In experiments on NiFe (P4/mmm), the volume is 11.49 Å³/atom (diffraction). When NiFe (P4mm, tetragonal) (initial structure: P4mm) is calculated with GGA-PBE, the cell volume per atom is 11 Å³ per atom. We ran PBE+D3(BJ) on V$_{2}$S$_{3}$Se (P3m1, trigonal) (using the Hf$_{2}$S$_{3}$Se cell parameters) and found that its magnetic moment per atom is 0.3 μB/atom. We ran r2SCAN meta-GGA on Sn$_{2}$BiTaO$_{6}$ (R$\bar{3}$, rhombohedral) (using the Pb$_{2}$BiTaO$_{6}$ cell parameters) and found that its computed band gap E$_{g}$ is 2.5 eV. Experiment gives unstrained AgGaS2 (chalcopyrite, I-42d) a = 5.75 Å (300 K) and a density of 4.72 g/cm³ (X-ray). When chalcopyrite silver gallium sulfide (biaxial ε$_{∥}$ = +1%, (001) plane) is calculated with GGA-PBE, the a-axis lattice constant is 5.829 Å, the c is 10.47 Å, the mass density is 4.514 g cm⁻³, the average nearest-neighbor distance is 2.383 Å, the minimum first-shell distance around Ag is 2.575 Å and the maximum first-shell Ag–neighbour separation r$_{max}$ is 2.575 Å. When Cd$_{5}$ZnS$_{6}$ (R3, rhombohedral) (using the Cd$_{5}$ZnSe$_{6}$ cell parameters) is calculated with HSE06@PBE, the computed band gap E$_{g}$ is 1.9 eV. We ran PET-OMat-S (machine-learned potential) on Fe$_{2}$Co$_{7}$Pd (P3m1, trigonal) (remark: without LO-TO splitting) and found that its ω$_{max}$(Γ) is 275 1/cm. When MgGeN2 (R-3m) is calculated with GGA-PBE, the cell volume per atom is 14 Å³ per atom. We ran PET-OMat-S (machine-learned potential) on Pb3C2Ge (I-4m2) and found that its B$_{0}$ is 58 GPa. We ran rVV10 on GaAlNSb (R3m, rhombohedral) and found that its cell volume per atom is 20 Å³ per atom. We ran revPBE+D3(BJ) on GaAl$_{2}$As$_{3}$ (P3m1, trigonal) (biaxial ε$_{∥}$ = +1%, (0001) plane) and found that its strain energy E$_{s}$ is 2.226 meV/atom and its average in-plane stress (tensile positive) is 1.611 GPa. When CuAuNiGa (F$\bar{4}$3m, cubic) is calculated with GGA-PBE, the computed band gap E$_{g}$ is 0.0 eV. When Co$_{3}$PtGeSi$_{3}$ (R3, rhombohedral) (biaxial ε$_{∥}$ = -1.2%, (0001) plane) is calculated with GGA-PBE, the a-axis lattice constant is 6.385 Å, the c is 8.184 Å, the mass density is 9.116 g cm⁻³, the average nearest-neighbor distance is 2.374 Å, the minimum first-shell distance around Co is 2.358 Å and the maximum first-shell Co–neighbour separation r$_{max}$ is 2.891 Å. We ran MACE-MPA-0 (machine-learned potential) on TiHfCN (R3m) (+3.6% uniaxial strain along [1-100], other dimensions held) and found that its strain energy E$_{s}$ is 20.41 meV/atom and its uniaxial stress (+ tensile, − compressive) is 15.99 GPa. When TaSiC$_{2}$ (P3m1, trigonal) (under uniaxial strain of -2.4% in the [0001] direction) is calculated with GGA-PBEsol, the cell volume per atom is 12 Å³ per atom. We ran GGA-PBE on YScAlN$_{3}$ (P3m1, trigonal) and found that its cell volume per atom is 12 Å³ per atom. We ran GLLB-SC on B5AlN6 (R3) (+2% uniaxial strain along [0001], other dimensions held) and found that its computed smallest direct gap is 8.280 eV. When In$_{3}$AlO$_{6}$ (Cm, monoclinic) is calculated with GGA-PBE (remark: doubtful: it includes the strain energy of another functional's geometry), the E$_{form}$ is -1.7 eV/atom. We ran PET-MAD-S 1.6 (machine-learned potential) on MnNi2Ge2 (Cmcm) (-1% biaxial strain in the (100) plane) and found that its cell volume per atom is 13 Å³ per atom. When In$_{3}$GaSe$_{4}$ (I$\bar{4}$2m, tetragonal) is calculated with r2SCAN meta-GGA (remark: doubtful: it includes the strain energy of another functional's geometry), the E$_{form}$ is -0.6 eV/atom. When Ba2SnRuO6 (P4/mmm) is calculated with SevenNet-0 (machine-learned potential) (remark: without LO-TO splitting), the ω$_{max}$(Γ) is 620 1/cm. When a 2D slab of HfTaTe$_{4}$ (in-plane ε$_{xx}$ = ε$_{yy}$ = +1%) is calculated with vdW-DF2, the DOS near E$_{F}$ (about ±0.2 eV) is 0.527 states/eV per atom. When Y$_{2}$Sc$_{5}$N$_{7}$ (R$\bar{3}$m, rhombohedral) (biaxial ε$_{∥}$ = -0.75%, (0001) plane) is calculated with PET-OMAD-S (machine-learned potential), the cell volume per atom is 12 Å³ per atom. We ran MACE-MPA-0 (machine-learned potential) on aluminum phosphate (I$\bar{4}$, tetragonal) (biaxial ε$_{∥}$ = -1.5%, (001) plane) and found that its strain energy E$_{s}$ is 0.929 meV/atom and its average in-plane stress (tensile positive) is -0.607 GPa. When HInO2 (Pmn21) is measured, the volume is 9.80 Å³/atom (diffraction). We ran GGA-PBEsol on HInO$_{2}$ (Pmn2$_{1}$, orthorhombic) and found that its cell volume per atom is 10 Å³ per atom. In the lab, Al0.5In0.5N (alloy, wurtzite, P63mc) shows an optical gap of 2.56 eV (film, sputtered on sapphire, degenerate n-type 10^20-10^21 cm-3, Burstein-Moss shifted). When InAlN2 (R3m) (at 3 GPa) is calculated with PBE0@PBE, the computed smallest direct gap is 2.589 eV. When C54-titanium disilicide (under uniaxial strain of +2% in the [001] direction, other dimensions fixed) is calculated with PET-OMat-S (machine-learned potential), the strain energy E$_{s}$ is 5.981 meV/atom and the uniaxial stress (+ tensile, − compressive) is 6.593 GPa. We ran GGA-PBE on zinc blende gallium bismuthide (remark: without LO-TO splitting) and found that its ω$_{max}$(Γ) is 169 1/cm. We ran MACE-MPA-0 (machine-learned potential) on Mn4HgO8 (C2/m) (remark: doubtful) and found that its B$_{0}$ is 51 GPa. When Lu$_{2}$Sc$_{2}$Ge$_{3}$ (P$\bar{6}$m2, hexagonal) (external pressure of 6 GPa) is calculated with GGA-PBE, the DOS near E$_{F}$ (about ±0.2 eV) is 0.777 states/eV per atom. We ran r2SCAN meta-GGA on Pb3Ta2O8 (C2) and found that its mean bond length between the Ta site and its 4 nearest neighbours is 1.885 Å. We ran GGA-PBE on W$_{6}$Mo$_{4}$Ni$_{5}$ (P4$_{2}$/mnm, tetragonal) and found that its magnetic moment per atom is 0.0 μB/atom. When Co$_{3}$RuSiGe (Pm, monoclinic) is calculated with revPBE, the magnetic moment per atom is 0.2 μB/atom.